At the DFT (PBEsol) level, the (100) surface of HfCoSi (P4/nmm) (11.1 Å film) shows a density of states within about 0.2 eV of the Fermi level of 0.717 states/eV per atom. According to DFT (PBEsol), the CsCl-type AuSc (1 1 0) surface (slab thickness = 4.7 Å) has a density of states within about 0.2 eV of the Fermi level of 0.982 states/eV per atom. According to BEEF-vdW, the ordered GaP₀.₆As₀.₄ (0 1 0) surface (Cm, monoclinic) (slab thickness = 7.8 Å) has an ionization energy of 5.48 eV. At the r²SCAN+D3(BJ) level, Li₂H₆PtO₆ (P3̄, trigonal) shows a lattice constant a of 5.294 Å and a lattice constant c of 4.411 Å. Experimentally, it has a = 5.341 Å. At the DFT (PBEsol) level, CuCoTi₂ (P4mm, tetragonal) shows a density of states within about 0.4 eV of the Fermi level of 1.073 states/eV per atom, a spin polarisation near the Fermi level of -14.49 % and a largest spin moment on one atom of 0.670 μB. According to EV93, a neutral vacant Pd site (VPd) (site 1 of 3) in Ga₃AuPd₄Sr₂ (P4̄m2, tetragonal) (30 atoms/cell) has a density of states within about 0.4 eV of the Fermi level of 0.454 states/eV per atom. According to DFT (PBEsol), a neutral vacant Te site (VTe) (next to 2 Mn and 4 Sn) in Sn₄MnTe₅ (I4, tetragonal) (30 atoms/cell) (remark: not the ground state; doubtful: the moment doesn't fit the electron count, so bands are partly filled on this k-mesh) has a net spin moment of the cell of 13.81 μB and a largest spin moment on one atom of 4.353 μB. According to HSE06 hybrid DFT, Cr₄MoSc (F4̄3m, cubic) has a Poisson's ratio (Hill average) of 0.363. According to DFT (PBEsol), MnHf₂B₂ (P4/mbm, tetragonal) has a density of states within about 0.2 eV of the Fermi level of 0.349 states/eV per atom, a shear modulus (Hill average) of 163.9 GPa, a Young's modulus (Hill average) of 394.8 GPa, an elastic constant C11 of 394.3 GPa, an elastic constant C12 of 141.7 GPa and an elastic constant C13 of 129.5 GPa. According to WC, Ag substituting for Au in CaLaAuZn (F-43m) (1 in 8) (remark: doubtful: it includes the strain energy of another functional's geometry) has a substitution energy of 0.97 eV. According to optB86b-vdW, a substitutional Bi impurity at the Te site (BiTe) (site 1 of 2) in ordered HgS₀.₄Te₀.₆ (F222, orthorhombic) (1 in every 9 substituted) (remark: doubtful: it includes the strain energy of another functional's geometry) has a substitution energy of 1.05 eV. At the HSE06 hybrid DFT level, the In₃Se₄ (1 1 0) surface (C2/m, monoclinic) (slab thickness = 3.8 Å) (remark: doubtful: it includes the strain energy of another functional's geometry) shows a surface energy of 0.18 J/m2.